DFT results

Mg3In2Ge3Te9 (space group P3m1) by r²SCAN+rVV10 (remark: the magnetic order is undecided) → magnetization M 0.03 μ_B/atom
CoPd (space group Cmcm) by r2SCAN → magnetization M 1.20 μ_B/atom [experiment: CoPd (alloy, Fm-3m): saturation moment per atom = 1.165 μB (magnetic induction)]
CaHgF4 (space group P4/mmm) by r²SCAN+rVV10 → magnetization M 0.00 μ_B/atom
NiBeZn (space group I4mm) by r2SCAN → magnetization M 0.00 μ_B/atom
In7Ga24SbO48 (space group P1) by HSE06 → magnetization M 0.00 μ_B/atom
Mg2PtSi (space group P6_3/mmc) by r2SCAN → magnetization M 0.00 μ_B/atom
Hf7N8 (space group P-1) by r2SCAN → magnetization M 0.00 μ_B/atom
MoBeSi (space group Pnma) by r2SCAN → magnetization M 0.00 μ_B/atom
HfGeSe (space group I4/mmm) by r²SCAN+rVV10 → magnetization M 0.00 μ_B/atom
Mg15BeO16 (space group P4_2/mmc) by r²SCAN0 → magnetization M 0.00 μ_B/atom
CaRhTeO6 (space group P312) by r2SCAN (remark: the magnetic order is undecided) → magnetization M 0.11 μ_B/atom
Hg2CdTeS2 (space group Cc) by r²SCAN+rVV10 → magnetization M 0.00 μ_B/atom